1. Bi2TiO5 (space group Cmc21): r2SCAN electron DOS mass 0.59 m_0, DOS effective mass md* for holes 2.51 m_0, minimum energy separation to the next conduction band for states near the CBM 0.48 eV, electron effective mass in the lightest direction 0.46 m_0, maximum directional electron effective mass 0.89 m_0, energy separation between the CBM and the opposite-spin conduction band edge 0.00 eV
2. chalcopyrite CdSiAs2 (space group I-42d), start: HSE06: GW (G0W0 from HSE06) calculated E_gap 1.66 eV [measured: band gap 1.55 eV]
3. MgCrB4 (space group Pbam): PBEsol shear modulus of elasticity 148 GPa, modulus of elasticity in tension 354 GPa
4. Pd5GeSb (space group P63cm), (10-10) surface: r2SCAN WF 4.73 eV
5. NaNbN2 (space group R-3m): r2SCAN D_calc 5.02 g/cm^3, energy relative to the most stable decomposition products 12 meV/atom, cohesion energy 5.26 eV per atom
6. Fe3CrV4O16 (space group P2/m): r2SCAN+U lowest zone-centre optical mode frequency 101 cm^-1
7. pyrite-type RhO2: Boltzmann equation in r2SCAN fractional contribution of intermode tunnelling to κph at T = 300 K from the phonon Boltzmann equation in r2SCAN 0.00 %, mean phonon Γ/ω at 300 K (r2SCAN BTE) 0.30 %
8. chalcopyrite ZnSnP2 (space group I-42d): r2SCAN net magnetization 0.00 μ_B/atom
9. Mg4Ag3 (space group I4/mmm), (110) surface plane: r2SCAN specific surface energy 0.91 J/m²
10. Ta6Co7 (space group R-3m): r2SCAN D_calc 13.95 g/cm^3, energy relative to the most stable decomposition products 55 meV/atom, cohesion energy 6.35 eV per atom, density of states at the Fermi level 0.78 per eV per atom
11. NbVO5 (space group Cc): r2SCAN net magnetization 0.00 μ_B/atom
12. Li2CuAs (space group P63/mmc): r2SCAN E_f -0.59 eV per atom
13. ordered Cd0.5Zn0.5Te0.75Se0.25 (space group C2): HSE06 calculated E_gap 1.76 eV
14. Sc5S2 (space group C2/c): r2SCAN with the coupling to phonons Sommerfeld coefficient γ (r2SCAN, SOC-corrected where applicable) 21.89 mJ/(mol K²)
15. TlPd2S3 (space group P-3m1): r2SCAN V/N 21.7 Å³/atom
16. La4BiTe7 (space group P-4m2): Meep, on r2SCAN+rVV10 wire-grid polarizer extinction ratio at 365 nm 27.7 dB, transmission of the wire grid at 365 nm 66 %
17. cubic CsPbF3 (space group Pm-3m): r2SCAN+rVV10 net magnetization 0.00 μ_B/atom
18. LiPd6Al (space group Fm-3m): r2SCAN r2SCAN resistivity of a square wire of width 8 nm at 300 K 37.6 μΩ·cm
19. TiSn7O16 (space group Immm): r2SCAN bulk modulus B 210 GPa
20. ScNi4In (space group F-43m): r2SCAN+rVV10 shear modulus of elasticity 74 GPa, modulus of elasticity in tension 193 GPa
21. ordered BeTe0.5Se0.5 (space group P-4m2): r2SCAN+rVV10 net magnetization 0.00 μ_B/atom
22. MnZn2 (space group I41/amd): r2SCAN bulk modulus B 88 GPa
23. ordered SrSe0.75S0.25 (space group R-3m): AMSET without the carriers' screening of phonons (r2SCAN's bands fitted to HSE06's, with spin-orbit coupling) hole mobility at 600 K (AMSET) 4 cm²/Vs, (S²σ)_max for hole doping (AMSET, T = 600 K) 2.4 μW/(cm K²), AMSET thermopower at 600 K for 10¹⁹ cm⁻³ hole doping 384 μV/K, maximum p-type thermoelectric figure of merit at 600 K (assumed κL) 0.13, hole mobility μh at 600 K along the second-highest-mobility axis (AMSET) 5 cm²/Vs, polar optical phonon scattering rate of holes in the pure crystal at 600 K 418.3 per ps
24. Ca3AlSb3 (space group Pnma): r2SCAN D_calc 4.09 g/cm^3, energy relative to the most stable decomposition products -16 meV/atom, cohesion energy 3.52 eV per atom [measured: density 4.14 g/cm³ (orthorhombic, calculated from X-ray cell)]
25. magnesiochromite (MgCr2O4): r2SCAN highest magnetic moment on any atom 2.41 μB, net magnetization 0.00 T, FM stabilisation energy against the most favourable competing order -38 meV per magnetic atom [measured: ordered moment 2.63 μB (for Cr, 4.2 K)]
26. MgV4W5 (space group P4/mmm): r2SCAN signed spin polarisation of the current (majority +, minority −) -3 %, lowest intraband plasma frequency over all polarization directions 2.57 eV, plasma frequency maximized over polarization directions 5.31 eV, resistivity–MFP product 10.4 10⁻¹⁶ Ω m², ρ × λ (best axis) 7.8 10⁻¹⁶ Ω m², ρλ figure of merit along the least favorable axis 30.8 10⁻¹⁶ Ω m²
27. Ni3Sb (space group Pmmn): r2SCAN bulk modulus B 188 GPa
28. DyICl2 (space group Cmcm): r2SCAN+rVV10 bulk modulus B 27 GPa
29. Sr3Ge2O7 (space group I4/mmm): phonons at Γ and the response to a field (r2SCAN+rVV10) static permittivity entered in the AMSET transport calculation 16.2, effective POP energy 71 meV
30. Sr2Si3 (space group Cmcm): r2SCAN D_calc 3.50 g/cm^3, energy relative to the most stable decomposition products 22 meV/atom, cohesion energy 3.97 eV per atom, density of states at the Fermi level 0.42 per eV per atom [measured: Sr2Si3 (phase not stated): density 3.197 g/cm³ (X-ray)]
31. Tm2Ni2Sn (space group P4/mbm): r2SCAN V/N 18.7 Å³/atom
32. Mn3Cu5 (space group Cmmm): r2SCAN V/N 12.6 Å³/atom